DFT results

MgZn5O6 (No. 8), -0.8% biaxial strain in the (001) plane by PBE → a-axis lattice constant 11.90 Å, cell length b 3.268 Å, cell parameter along the c axis 7.824 Å, ρ 5.041 g/cm³, average nearest-neighbor distance 1.993 Å, d_min(O–first shell) 1.974 Å
TiTa6 (No. 148) by PBEsol → a-axis lattice constant 12.26 Å, cell parameter along the c axis 2.820 Å, ρ 15.38 g/cm³, average nearest-neighbor distance 2.820 Å, d_min(Ta–first shell) 2.820 Å, longest Ta–X distance (X = first-shell neighbor) 2.852 Å
Ba4OBr6 (P63mc) by PBE → a-axis lattice constant 10.51 Å, cell parameter along the c axis 8.077 Å, ρ 4.490 g/cm³, average nearest-neighbor distance 2.995 Å, d_min(O–first shell) 2.567 Å, longest O–X distance (X = first-shell neighbor) 2.570 Å; vs experimental value: a = 10.301 Å (single crystal, 173 K, single-crystal X-ray diffraction)
Sr5V2SbO10 (No. 8) by PBE+U → a-axis lattice constant 7.818 Å, cell length b 7.782 Å, cell parameter along the c axis 9.652 Å, angle β between the conventional lattice vectors a and c 113.9 °
RuCo4Si10 (No. 139), -2% biaxial strain in the (001) plane by PBE → a-axis lattice constant 3.701 Å, cell parameter along the c axis 28.68 Å, ρ 5.221 g/cm³, average nearest-neighbor distance 2.315 Å, d_min(Si–first shell) 2.295 Å, longest Si–X distance (X = first-shell neighbor) 2.757 Å
GaAlO3 (No. 161), at 10 GPa by PBEsol → a-axis lattice constant 4.828 Å, cell parameter along the c axis 12.99 Å, ρ 5.497 g/cm³, average nearest-neighbor distance 1.859 Å, d_min(Ga–first shell) 1.892 Å, longest Ga–X distance (X = first-shell neighbor) 2.068 Å
In2PAs (P-4m2) by PBE → a-axis lattice constant 4.292 Å, cell parameter along the c axis 6.072 Å, ρ 4.982 g/cm³, average nearest-neighbor distance 2.614 Å
ordered MoS0.5Te1.5 (No. 156), +1% biaxial strain in the (0001) plane by rev-vdW-DF2 → a-axis lattice constant 3.473 Å, cell parameter along the c axis 13.54 Å, ρ 7.124 g/cm³, average nearest-neighbor distance 2.639 Å, d_min(Mo–first shell) 2.468 Å, longest Mo–X distance (X = first-shell neighbor) 2.740 Å
CoNiSn2 (No. 25) by PBE → a-axis lattice constant 3.421 Å, cell length b 3.703 Å, cell parameter along the c axis 5.294 Å, ρ 8.791 g/cm³, average nearest-neighbor distance 2.554 Å
CoNi3B2 (Fmm2), +1.5% uniaxial strain along [001] by PBE → a-axis lattice constant 4.218 Å, cell length b 7.006 Å, cell parameter along the c axis 7.149 Å, ρ 8.069 g/cm³, average nearest-neighbor distance 2.126 Å, d_min(Co–first shell) 2.118 Å
Ba2ZrTiO6 (No. 99), +2% biaxial strain in the (001) plane by PBE → a-axis lattice constant 5.926 Å, cell parameter along the c axis 4.184 Å, ρ 5.760 g/cm³, average nearest-neighbor distance 2.175 Å, d_min(O–first shell) 1.801 Å, longest O–X distance (X = first-shell neighbor) 2.157 Å
Na2MgSe2 (No. 72), -2.4% uniaxial strain along [001] by PBEsol → a-axis lattice constant 7.031 Å, cell length b 11.42 Å, cell parameter along the c axis 6.150 Å, ρ 3.069 g/cm³, average nearest-neighbor distance 2.685 Å, d_min(Se–first shell) 2.561 Å
ordered W0.75Mo0.25O3 (No. 123), -2.4% biaxial strain in the (110) plane by r2SCAN → a-axis lattice constant 7.592 Å, cell parameter along the c axis 3.713 Å, ρ 6.520 g/cm³, average nearest-neighbor distance 1.876 Å, d_min(W–first shell) 1.857 Å, longest W–X distance (X = first-shell neighbor) 1.903 Å
PtZnSeTe (P4/mmm) by r2SCAN → a-axis lattice constant 3.865 Å, cell parameter along the c axis 5.446 Å, ρ 9.534 g/cm³, average nearest-neighbor distance 2.723 Å, d_min(Zn–first shell) 2.723 Å, longest Zn–X distance (X = first-shell neighbor) 2.733 Å
ordered CdSe0.25Te0.75 (No. 121) by r2SCAN → a-axis lattice constant 6.455 Å, cell parameter along the c axis 12.89 Å, ρ 5.636 g/cm³, average nearest-neighbor distance 2.738 Å
WMoSe4 (P-3m1), +1.5% biaxial strain in the (0001) plane by PBE+D3(BJ) → a-axis lattice constant 3.329 Å, cell parameter along the c axis 25.37 Å, ρ 8.128 g/cm³, average nearest-neighbor distance 2.542 Å, d_min(W–first shell) 2.545 Å, longest W–X distance (X = first-shell neighbor) 2.545 Å